Computed values

According to r2SCAN, FeNiPd4 [Cmmm] has a rigidity modulus of 70.4 GPa, an elastic modulus of 187 GPa, a transverse contraction ratio of 0.33, a volumetric mass density of 10.8 g/cc, a K of 185 GPa and a universal elastic anisotropy (AU) of 0.82.

At the r2SCAN level, Mg3In3Sn2 [Pmmm] shows a rigidity modulus of 5.4 GPa, an elastic modulus of 15.6 GPa, a transverse contraction ratio of 0.44, a volumetric mass density of 5.67 g/cc, a K of 46.9 GPa and a universal elastic anisotropy (AU) of 15.

At the r2SCAN level, ZnInRhO4 [Imma] shows a rigidity modulus of 58.2 GPa, an elastic modulus of 157 GPa, a transverse contraction ratio of 0.35, a volumetric mass density of 6.96 g/cc, a K of 173 GPa and a universal elastic anisotropy (AU) of 0.11.

According to r2SCAN, Ta2FePd [P4/mmm] has a rigidity modulus of 70.7 GPa, an elastic modulus of 190 GPa, a transverse contraction ratio of 0.35, a volumetric mass density of 14.3 g/cc, a K of 208 GPa and a universal elastic anisotropy (AU) of 0.96.

At the r2SCAN level, YHfAl [P4/nmm] shows a rigidity modulus of 35.6 GPa, an elastic modulus of 91.7 GPa, a transverse contraction ratio of 0.29, a volumetric mass density of 6.63 g/cc, a K of 71.4 GPa and a universal elastic anisotropy (AU) of 0.81.

According to r2SCAN, AgMg5S6 [C2/m] has a rigidity modulus of 42.7 GPa, an elastic modulus of 108 GPa, a transverse contraction ratio of 0.27, a volumetric mass density of 3.26 g/cc, a K of 76.7 GPa and a universal elastic anisotropy (AU) of 0.10.

At the r2SCAN level, LaNiSnSi [Cmcm] shows a rigidity modulus of 49.0 GPa, an elastic modulus of 125 GPa, a transverse contraction ratio of 0.27, a volumetric mass density of 6.87 g/cc, a K of 90.5 GPa and a universal elastic anisotropy (AU) of 0.25.

As measured, Sb (R-3m) has a shear modulus of 20.4 GPa, a Young's modulus of 77.9 GPa (298 K) and a bulk modulus of 41.1 GPa (298 K). As measured, Sb (rhombohedral, R-3m) has a Poisson's ratio of 0.33 (polycrystal, derived from measured elastic moduli). As measured, Sb (α (rhombohedral), R-3m) has a density of 6.697 g/cm³ (299 K). At the r2SCAN+rVV10 level, bcc antimony shows a rigidity modulus of 21.6 GPa, an elastic modulus of 58.4 GPa, a transverse contraction ratio of 0.36, a volumetric mass density of 7.63 g/cc, a K of 67.2 GPa and a universal elastic anisotropy (AU) of 0.02.

According to r2SCAN, CaCo3Rh3As4 [P-6m2] has a rigidity modulus of 75.2 GPa, an elastic modulus of 195 GPa, a transverse contraction ratio of 0.30, a volumetric mass density of 8.55 g/cc, a K of 159 GPa and a universal elastic anisotropy (AU) of 0.03.

At the r2SCAN level, Ca3SeS2 [Immm] shows a rigidity modulus of 40.5 GPa, an elastic modulus of 98.6 GPa, a transverse contraction ratio of 0.22, a volumetric mass density of 3.02 g/cc, a K of 57.9 GPa and a universal elastic anisotropy (AU) of 0.24.

In experiments on PbCO3 (Pnma), the density is 6.6 g/cm³ (cerussite, 298 K) and the bulk modulus is 63 GPa (powder, high-pressure X-ray diffraction). According to r2SCAN, cerussite (lead carbonate) [Pnma] has a rigidity modulus of 22.9 GPa, an elastic modulus of 61.5 GPa, a transverse contraction ratio of 0.34, a volumetric mass density of 6.58 g/cc, a K of 61.3 GPa and a universal elastic anisotropy (AU) of 0.56.

At the r2SCAN level, Y3CoGa3 [C2/m] shows a rigidity modulus of 46.4 GPa, an elastic modulus of 115 GPa, a transverse contraction ratio of 0.24, a volumetric mass density of 5.88 g/cc, a K of 74.0 GPa and a universal elastic anisotropy (AU) of 0.14.

According to r2SCAN, SrPdPtAl5 [Imm2] has a rigidity modulus of 50.8 GPa, an elastic modulus of 127 GPa, a transverse contraction ratio of 0.25, a volumetric mass density of 5.74 g/cc, a K of 85.4 GPa and a universal elastic anisotropy (AU) of 0.12.

According to r2SCAN, Ru5Al4Sn [P4/mmm] has a rigidity modulus of 114 GPa, an elastic modulus of 292 GPa, a transverse contraction ratio of 0.28, a volumetric mass density of 8.76 g/cc, a K of 219 GPa and a universal elastic anisotropy (AU) of 0.06.

At the r2SCAN level, TiMnCo2Ir2Al2 [P-4m2] shows a rigidity modulus of 107 GPa, an elastic modulus of 274 GPa, a transverse contraction ratio of 0.28, a volumetric mass density of 10.5 g/cc, a K of 207 GPa and a universal elastic anisotropy (AU) of 0.68.

According to r2SCAN, Hf2Pd2Zn3 [C2/m] has a rigidity modulus of 58.8 GPa, an elastic modulus of 155 GPa, a transverse contraction ratio of 0.32, a volumetric mass density of 11 g/cc, a K of 142 GPa and a universal elastic anisotropy (AU) of 0.25.

At the r2SCAN level, MnRh4ZnGa2 [P4/mmm] shows a rigidity modulus of 91.3 GPa, an elastic modulus of 238 GPa, a transverse contraction ratio of 0.30, a volumetric mass density of 10.3 g/cc, a K of 203 GPa and a universal elastic anisotropy (AU) of 0.34.

At the r2SCAN level, BaTaVO6 [P3] shows a rigidity modulus of 37.9 GPa, an elastic modulus of 99.8 GPa, a transverse contraction ratio of 0.32, a volumetric mass density of 5.80 g/cc, a K of 82.9 GPa and a universal elastic anisotropy (AU) of 2.0.

At the r2SCAN+rVV10 level, Ca4BiNSe [Cmcm] shows a rigidity modulus of 35.7 GPa, an elastic modulus of 87.2 GPa, a transverse contraction ratio of 0.22, a volumetric mass density of 4.41 g/cc, a K of 52.2 GPa and a universal elastic anisotropy (AU) of 0.30.

At the r2SCAN level, Ta4NbGeB2 [I4/mcm] shows a rigidity modulus of 165 GPa, an elastic modulus of 405 GPa, a transverse contraction ratio of 0.22, a volumetric mass density of 13.3 g/cc, a K of 245 GPa and a universal elastic anisotropy (AU) of 0.04.

According to r2SCAN, Ca4IrAu [C2/c] has a rigidity modulus of 12.4 GPa, an elastic modulus of 33.5 GPa, a transverse contraction ratio of 0.35, a volumetric mass density of 5.42 g/cc, a K of 36.8 GPa and a universal elastic anisotropy (AU) of 5.5.

Experiment gives ThCl4 (I41/a) a density of 4.64 g/cm³ (tetragonal). According to r2SCAN+rVV10, ThCl4 [I41/a] has a rigidity modulus of 13.0 GPa, an elastic modulus of 34.2 GPa, a transverse contraction ratio of 0.32, a volumetric mass density of 4.71 g/cc, a K of 28.5 GPa and a universal elastic anisotropy (AU) of 4.6.

According to r2SCAN, Rh5CuAl6 [Immm] has a rigidity modulus of 85.0 GPa, an elastic modulus of 223 GPa, a transverse contraction ratio of 0.31, a volumetric mass density of 7.75 g/cc, a K of 199 GPa and a universal elastic anisotropy (AU) of 1.3.

As measured, Yb (Fm-3m) has a shear modulus of 9.9 GPa (CRC handbook value), a Young's modulus of 23.9 GPa (CRC handbook value), a Poisson's ratio of 0.207 (fcc), a density of 6965 kg/m³ (293 K) and a bulk modulus of 13.3 GPa (298 K, isothermal). At the r2SCAN level, Yb (ytterbium) [Fm-3m] shows a rigidity modulus of 11.4 GPa, an elastic modulus of 29.0 GPa, a transverse contraction ratio of 0.27, a volumetric mass density of 8.18 g/cc, a K of 21.0 GPa and a universal elastic anisotropy (AU) of 11.